{"compound": "Mg₄Cd₃S₄Se₃", "space_group": "#160", "system": "+2.4% biaxial strain in the (11-20) plane", "method": "DFT (PBEsol)", "remark": "doubtful: the differences between the cells may be largely numerical noise or rounding", "hole eff. mass (directional harmonic avg.) [mₑ]": 0.424}
{"compound": "lithium tantalum osmium oxide Li₂TaOsO₆", "space_group": "#146", "system": "-1.2% biaxial strain in the (0001) plane", "method": "PET-OMat-S (machine-learned potential)", "V/N [Å³/atom]": 10}
{"compound": "sodium thioantimonate", "space_group": "#217", "system": "at 0.5 GPa", "method": "HSE06@PBE", "calculated band gap Eg [eV]": 3.1}
{"compound": "ordered MgS₀.₂₅Se₀.₂₅Te₀.₅", "space_group": "#6", "system": "at 1.5 GPa", "method": "DFT (LDA)", "electron band mass [mₑ]": 0.20}
{"compound": "rock-salt europium sulfide", "system": "+1.6% uniaxial strain along [111]", "method": "DFT (PBEsol)", "average Fermi velocity [10⁵ m/s]": 1.475, "largest atomic spin magnetic moment [Bohr magnetons]": 6.752}
{"compound": "Au", "space_group": "Fm-3m", "experiment": "volume 16.88 Å³/atom (293 K, diffraction)", "method": "AM05", "V/N [Å³/atom]": 17}
{"compound": "barium scandium zirconium sulfide BaSc₂ZrS₄", "space_group": "#12", "method": "MACE-MPA-0 (machine-learned potential)", "softest optical mode frequency at q = 0 (negative if unstable) [cm-1]": 53.27}
{"compound": "Heusler SnCoCu₂", "method": "DFT (LDA)", "remark": "not the ground state", "V/N [Å³/atom]": 13}
{"compound": "TiZrO4", "space_group": "Cmmm", "method": "DFT (LDA)", "remark": "doubtful", "electron band mass [mₑ]": 0.92}
{"compound": "TiWO5", "space_group": "Amm2", "system": "+4.5% shear strain between [100] and [010]", "method": "PET-MAD-S 1.6 (machine-learned potential)", "energy difference ΔE with respect to the unstrained lattice [meV per atom]": 5.399, "shear component of the stress tensor [GPa]": 2.999}
{"compound": "chalcopyrite copper gallium telluride", "experiment": "Young's modulus 60.4 GPa (chalcopyrite, ultrasound)", "method": "PET-OMAD-S (machine-learned potential)", "polycrystalline shear modulus in the Voigt-Reuss-Hill approximation [GPa]": 22.43, "polycrystalline Young's modulus (Hill) [GPa]": 58.99, "C11 [GPa]": 71.36, "C12 [GPa]": 44.30, "C13 [GPa]": 43.94, "C33 [GPa]": 71.36}
{"compound": "Na3LiCl4", "space_group": "P-43m", "method": "DFT (PBE)", "polycrystalline shear modulus in the Voigt-Reuss-Hill approximation [GPa]": 4.11, "polycrystalline Young's modulus (Hill) [GPa]": 11.47, "C11 [GPa]": 21.21, "C12 [GPa]": 17.13, "C44 [GPa]": 6.53}
{"compound": "Ti2Pt2GeSi", "space_group": "Pmn21", "method": "DFT (PBEsol)", "V/N [Å³/atom]": 15}
{"compound": "ordered Sc₀.₅In₀.₅N", "space_group": "#123", "system": "at 4.5 GPa", "method": "HSEsol", "calculated smallest direct gap [eV]": 1.927}
{"compound": "ordered Zr₀.₅Ti₀.₅N", "space_group": "#187", "system": "+1.5% biaxial strain in the (0001) plane", "method": "DFT (PBEsol)", "remark": "doubtful", "average Fermi velocity [10⁵ m/s]": 4.196}
{"compound": "tantalum tungsten molybdenum sulfide TaW₂MoS₈", "space_group": "#25", "method": "r2SCAN+rVV10", "V/N [Å³/atom]": 18}
{"compound": "TeSe₂", "space_group": "#96", "system": "+2% biaxial strain in the (110) plane", "method": "PET-OMAD-S (machine-learned potential)", "energy difference ΔE with respect to the unstrained lattice [meV per atom]": 4.515, "mean in-plane stress σ∥ (positive = tensile) [GPa]": 1.193}
{"compound": "Si₂O₃H₂", "space_group": "#148", "system": "+2.4% uniaxial strain along [0001]", "method": "HSE06@PBE", "calculated smallest direct gap [eV]": 8.304}
{"compound": "HfTiSi4", "space_group": "Amm2", "method": "PET-OMat-S (machine-learned potential)", "softest optical mode frequency at q = 0 (negative if unstable) [cm-1]": 141.8}
{"compound": "hafnium scandium nitride HfSc₃N₄", "space_group": "#221", "system": "-1.5% uniaxial strain along [001]", "method": "revPBE", "mean density of states in a window of roughly ±0.2 eV centred on EF [states/eV per atom]": 0.149, "energy difference ΔE with respect to the unstrained lattice [meV per atom]": 3.436, "σ (uniaxial, tension positive) [GPa]": -6.489}
{"compound": "ordered Hf₀.₂₅Zr₀.₂₅Ti₀.₅O₂", "space_group": "#8", "method": "hybrid DFT (HSE06)", "calculated band gap Eg [eV]": 5.1}
{"compound": "WTaSSe₃", "space_group": "#156", "method": "PBE+D3(BJ)", "mean density of states in a window of roughly ±0.2 eV centred on EF [states/eV per atom]": 0.443, "polycrystalline shear modulus in the Voigt-Reuss-Hill approximation [GPa]": 36.35, "polycrystalline Young's modulus (Hill) [GPa]": 89.78, "C11 [GPa]": 188.2, "C12 [GPa]": 46.44, "C13 [GPa]": 10.88}
{"compound": "ruthenium monosilicide", "space_group": "#194", "experiment": "RuSi (phase not stated): formation enthalpy -67 kJ/mol, or -0.347 eV/atom (298 K)", "method": "AM05", "formation enthalpy [eV per atom]": -0.4}
{"compound": "ordered In₀.₂₅Ga₀.₇₅Se", "space_group": "#156", "system": "on the lattice of InGa3S4", "method": "PBE+D3(BJ)", "hole eff. mass (directional harmonic avg.) [mₑ]": 0.319}